Computed values

* L12 ZrIr3 (Pm-3m, cubic): LDA formation energy per atom -0.77 eV atom⁻¹
* B2 TiRu (Pm-3m, cubic): GGA-PBE formation energy per atom -0.74 eV atom⁻¹ [measured: formation enthalpy = -154 kJ/mol (calorimetry)]
* CuAlHfTiO6 (R3): LDA formation energy per atom -3.04 eV atom⁻¹
* CaPbZr2O6 (Pmm2, orthorhombic): r²SCAN (remark: doubtful: it includes the strain energy of another functional's geometry) formation energy per atom -3.13 eV atom⁻¹